DFT results

compound & symmetry & experimental value & functional & remark & ΔE$_f$ [eV/atom] \\
\hline
sodium potassium telluride NaKTe & #189 & - & r2SCAN meta-GGA & - & -1.0 \\
CsSrCl3 & P4/mbm & - & PBEsol+D3 & - & -2.6 \\
Al3PAs2 & I-4m2 & - & DFT (PBEsol) & - & -0.5 \\
Ga$_4$NAs$_2$Sb & #121 & - & DFT (PBEsol) & - & -0.2 \\
SrPbCu$_2$O$_2$Te$_2$ & #156 & - & optPBE-vdW & - & -1.0 \\
NaAlNH & #186 & - & PET-OMat-S (machine-learned potential) & - & -0.7 \\
thortveitite-type In2Ge2O7 & C2/m & - & SevenNet-l3i5 (machine-learned potential) & - & -1.6 \\
ordered CdS$_{0.25}$Se$_{0.25}$Te$_{0.5}$ & #156 & - & PET-MAD-S 1.6 (machine-learned potential) & - & -0.7 \\
V-Al-Zn compound V$_4$AlZn$_5$ & #1 & - & r2SCAN meta-GGA & - & 0.0 \\
Sc-Ir-Zn compound ScIrZn$_2$ & #139 & - & r2SCAN+SOC & - & -0.6 \\
EuGe2-type BaSi$_2$ & - & BaSi2 (Pnma): formation enthalpy = -36.6 kcal/mol, or -0.529 eV/atom (298 K) & DFT-LDA & - & -0.4 \\
Ti4CN2 & I4/mmm & - & SG4 & - & -1.4 \\
ordered K$_{0.5}$Na$_{0.5}$InIBr & #10 & - & DFT-LDA & - & -1.3 \\
PdCuAsSe & #129 & - & SCAN & doubtful: it includes the strain energy of another functional's geometry & -0.1 \\
calcium magnesium telluride Ca$_2$MgTe$_3$ & #164 & - & DFT (PBEsol) & - & -1.4 \\
lanthanum antimonide LaSb$_2$ & #14 & LaSb2 (Cmce): formation enthalpy = -276 kJ/mol (300 K, direct-reaction isoperibol calorimetry) & r2SCAN meta-GGA & doubtful: it includes the strain energy of another functional's geometry & -1.0 \\